Computed values

RbInAl2Te4 (I422) by r²SCAN, of the electrons alone => birefringence 0.108, index of refraction (n) 2.846
Ti2CF2 (No. 164), wavelength: 633, thickness: 10 by DFT (PBEsol) => chroma C* 15, fraction of incident solar radiation absorbed by a flat surface 48 %, visible light transmittance of a 10 nm thick film 53 %, energy width of the hyperbolic regime 1.45 eV
In2S2Br (No. 12) by r2SCAN meta-GGA => electron effective mass for density of states calculations 0.37 m_0, minimum directional electron effective mass 0.34 m_0, electron effective mass in the heaviest direction 0.46 m_0, splitting between the lowest and next conduction bands at the conduction band minimum 0.85 eV, valence-band DOS effective mass 3.05 m_0, hole effective mass in the lightest direction 1.07 m_0
LuGaTe2 (No. 227) by PBEsol, quasi-harmonic to first order => mean linear thermal expansivity at 300 K calculated with the PBEsol functional 17.4 ppm/°C, PBEsol mean coefficient of linear thermal expansion (CLTE) between 300 and 1000 K 17.6 ppm/°C, thermodynamic Gruneisen parameter γth from PBEsol at T = 300 K 1.45, isochoric thermal pressure coefficient at 300 K calculated with the PBEsol functional 2.05 MPa/K
lithium borohydride (No. 9) by r2SCAN meta-GGA => ion-clamped dielectric constant 2.51, minimum optical phonon frequency at q = 0 81 cm⁻¹, top of the phonon spectrum at Γ with the LO–TO correction applied 2504 cm⁻¹, average polar-mode frequency ⟨ω⟩ 155 cm⁻¹
RbHf2AsS3 (No. 8), gap: HSE06, wavelength: 589, thickness: 500 by r²SCAN+rVV10 => computed Kane energy EP of the lowest direct interband transition 0.28 eV
Li2H (No. 164) by r2SCAN meta-GGA => spectral width of the transparent region above the lowest plasmon frequency 0.28 eV, energy width of the hyperbolic regime 0.73 eV, chroma C* 58, CIE 1976 lightness (L*) 81, CIELAB red–green component -13, CIELAB b* 56
K2PtH2 (Fddd) by r2SCAN meta-GGA => computed direct gap Eg^dir 1.55 eV
AuSCl (P21/c) by HSE06 hybrid DFT => computed direct gap Eg^dir 2.20 eV
Cs2NaGaP2 (No. 72), gap: HSE06, wavelength: 589, thickness: 500 by r²SCAN with independent particles and HSE06's gap, where absorption reaches 1 per μm (remark: by direct transitions alone, 0.22 eV above the indirect gap) => optical absorption edge taken at α = 1 μm⁻¹ 2.37 eV
LiAu2I3 (Fmmm) by r²SCAN, of the electrons alone, at long wavelengths => birefringence 0.289, index of refraction (n) 2.355
CsIBr (No. 139) by r²SCAN+rVV10 => E_f -1.36 eV atom⁻¹
Hf2SiAsTe2 (No. 115) by r2SCAN meta-GGA => resistivity ρ at 300 K 16.6 μΩ·cm
KSnAs (P63mc) by r²SCAN+rVV10 => volume 31.0 Å3/atom; vs lab value: volume = 31.13 Å³/atom (diffraction)
Ir3Be2Si (No. 164) by DFT (PBEsol) => volume 11.4 Å3/atom
ThTcAl (Imma) by r²SCAN+rVV10 => mass density 10.03 g cm⁻³, E_hull (compound itself excluded from the hull) 46 meV/atom, atomisation energy per atom 5.96 eV atom⁻¹, density of states at the Fermi level 0.80 per eV per atom